Formula, Symmetry, Method, Result, expt.
monoclinic Pt2Y3Ge4, C2/m, r2SCAN meta-GGA, imaginary dielectric function ε_2 (interband only) at 3 eV 10; imaginary dielectric function ε_2 (interband only) at 5 eV 9.8, -
tetragonal Co2Nb2Mg, P4/mbm, r2SCAN meta-GGA, magnetic moment 0.0 μB per atom, -
CuZnAl4, I41/amd, r2SCAN meta-GGA, imaginary dielectric function ε_2 (interband only) at 3 eV 23; imaginary dielectric function ε_2 (interband only) at 5 eV 4.5, -
BaSrGa2Ge2, P63/mmc, r2SCAN meta-GGA, density of states at the Fermi level 0.39 per eV per atom, -
monoclinic MnAg3F7, Cm, r2SCAN+U shifted to the HSE06 gap, index of refraction for b-polarized light (589 nm) 0.35; refractive index nearly perpendicular to (100) at a wavelength of 589 nm 1.54; RI at 589 nm (5° from the c axis) 1.94, -
monoclinic C12H14Br2CdN2, P21/c, r2SCAN meta-GGA, r2SCAN band gap without spin-orbit coupling 3.40 eV, -
hexagonal Nb4SnC2Bi, P-6m2, r2SCAN meta-GGA, main component V_zz of the EFG tensor at Sn -28.9 ×10²¹ V/m²; η_Q(Sn) 0.00; main component V_zz of the EFG tensor at C 0.14 ×10²¹ V/m²; η_Q(C) 0.00; main component V_zz of the EFG tensor at Bi -42.7 ×10²¹ V/m²; η_Q(Bi) 0.00, -
orthorhombic Fe2Sr2O5, Pbam, HSE06 hybrid DFT, theoretical minimum direct band gap 3.83 eV, "Fe2Sr2O5 (Ima2): band gap = 2.0 eV (film, optical transmission edge)"
tetragonal Li3SbS4, I-42m, r2SCAN+SOC, spin-orbit splitting energy Δ_0 of the valence band 0.075 eV; VB spin splitting 0.00 meV; spin-splitting energy ΔE (CB) 0.00 meV, -
monoclinic InZnZr4, C2/m, r2SCAN meta-GGA, average interband contribution to Im(ε) in the 800–2500 nm range 41, -
rhombohedral Fe3MoHf2, R-3m, r2SCAN meta-GGA, ΔH_f -0.1 eV per atom, -
tetragonal Ru5Ta3B2, P4/mbm, r2SCAN meta-GGA, NN Ru–B separation 2.18 Å; NN Ta–Ru separation 2.62 Å; NN Ta–B separation 2.69 Å, -